Calculated properties

Na2GeBr2Cl2 (space group Cmmm), +1% uniaxial strain along [010] by PET-OMat-S (machine-learned potential) → volume 28.3 Å³/atom
orthorhombic LaTaO$_4$ (space group Cmc2$_1$, orthorhombic) by SevenNet-l3i5 (machine-learned potential) → volume 14.1 Å³/atom [observed: volume = 13.70 Å³/atom (diffraction)]
tetragonal CaAg$_2$Sn (space group P4/mmm, tetragonal) by PET-OMat-S (machine-learned potential) → volume 22.8 Å³/atom
triclinic Sb$_4$SeS (space group P$\bar{1}$, triclinic) by r2SCAN+rVV10 → volume 31.9 Å³/atom
rhombohedral Bi$_2$Te$_3$ (space group R$\bar{3}$m, rhombohedral) by rVV10 → volume 36.1 Å³/atom [observed: volume = 33.87 Å³/atom (diffraction)]
tetragonal Ta$_3$Mo$_2$Rh (space group P4/mmm, tetragonal) by r2SCAN meta-GGA → volume 16.4 Å³/atom
triclinic In$_3$Ga$_3$SeS$_2$Te$_3$ (space group P1, triclinic) by DFT-LDA → volume 26.3 Å³/atom
anticotunnite Li$_2$O by PET-OMAD-S (machine-learned potential) → volume 7.6 Å³/atom [observed: Li2O (Fm-3m): volume = 8.19 Å³/atom (diffraction)]
hexagonal Na$_3$Sr$_3$AsSb$_2$ (space group P$\bar{6}$2m, hexagonal), at 6 gigapascals by HSE06 hybrid DFT → volume 26.5 Å³/atom
AlB (space group R-3m) by GGA-PBEsol → volume 10.6 Å³/atom
2H-CuAlO$_2$, biaxially strained by +1.6% in the (10$\bar{1}$0) plane by rigid-ion Morse (force field) → volume 10.1 Å³/atom [observed: unstrained CuAlO2 (P63/mmc): volume = 9.99 Å³/atom (diffraction)]
cubic Si (space group Ia$\bar{3}$, cubic), +3% axial strain in the [001] direction by TPSS → volume 18.5 Å³/atom [observed: unstrained Si (Ia-3): volume = 18.26 Å³/atom (diffraction)]
Nb3W2Mo2 (space group R-3m) by PET-OMAD-S (machine-learned potential) → volume 16.3 Å³/atom
Al5N2As3 (space group R3m), at 3 GPa by r2SCAN meta-GGA → volume 16.9 Å³/atom
BaH2CdO2Cl2 (space group P3m1) by HSE06 hybrid DFT → volume 18.2 Å³/atom
tetragonal Lu$_2$WO$_6$ (space group I$\bar{4}$2m, tetragonal) by PET-MAD-S 1.6 (machine-learned potential) → volume 13.5 Å³/atom [observed: Lu2WO6 (P2/c): volume = 11.96 Å³/atom (300 K, diffraction)]